Hf2GaSi [Pmn21], (100) surface, 7.4 Å film; DFT (PBE) (remark: doubtful: it includes the strain energy of another functional's geometry); surface energy per unit area 1.82 J m-2
Hf4ZnSn [C2/m], (010) surface, 5.4 Å film; DFT-LDA; calculated E_g 0.00 eV
monoclinic Se1 Te1 Zn2 [Cm, no. 8]; PET-OMAD-S (machine-learned potential); mean atomic volume 25.1 Å³ per atom
Cs3RbF4 [Pm-3m]; DFT (PBEsol); calculated largest energy gap near the Fermi level 5.265 eV; calculated electronic gap between occupied and empty levels 5.265 eV
monoclinic niobium molybdenum sulfide (NbMoS4) [Cm, no. 8], 2D sheet, 3 monolayers; vdW-DF-C09; WF 6.22 eV
tetragonal C2 Hf5 N3 [I4/mmm, no. 139], (110) facet, 6.8-Å-thick slab; DFT (PBE); density of states within about 0.2 eV of the Fermi energy 0.224 states/eV per atom
monoclinic titanium iridium silicide (TiIrSi2) [P2_1/m, no. 11], (010) facet, 6.0-Å-thick slab; DFT (PBE); density of states within about 0.2 eV of the Fermi energy 0.682 states/eV per atom
trigonal Ge2 Pt3 Si1 Ti3 [P3m1, no. 156], (11-20) facet, 4.2-Å-thick slab; DFT (PBE); WF 4.05 eV
orthorhombic barium calcium zirconium oxide (BaCaZr2O6) [Imm2, no. 44], (100) facet, 11.7-Å-thick slab; MACE-MPA-0 (machine-learned potential); surface energy per unit area 0.95 J m-2
monoclinic magnesium metasilicate [C2/m, no. 12], (100) facet, 18.5-Å-thick slab; vdW-DF (remark: doubtful: it includes the strain energy of another functional's geometry); surface energy per unit area 0.41 J m-2
LiAlO2 [P41212], (001) surface, 11.0 Å film; PBEsol+D3 (remark: doubtful: it includes the strain energy of another functional's geometry); surface energy per unit area 2.12 J m-2
PbFCl-type calcium hydride bromide; PET-OMAD-S+D3(BJ) (machine-learned potential); mean atomic volume 17.5 Å³ per atom; vs experiment: volume 19.62 Å³/atom (diffraction)
rhombohedral gallium carbide (Ga4C) [R-3m, no. 166]; PBE+D3 (remark: doubtful: it includes the strain energy of another functional's geometry); heat of formation 0.28 eV atom⁻¹
bct indium, (101) facet, 13.5-Å-thick slab; DFT (PBEsol); calculated E_g 0.00 eV; vs experiment: bulk In (I4/mmm): band gap 0 eV (a metal, no gap)
RbC8 [P6/mmm]; MACE-MPA-0 (machine-learned potential); mean atomic volume 13.8 Å³ per atom
tetragonal hafnium titanium nitride (Hf2Ti3N5) [I4/mmm, no. 139], point defect O(N) (next to 6 Ti), x_O = 20%; revTPSS; density of states within about 0.4 eV of the Fermi energy 0.424 states/eV per atom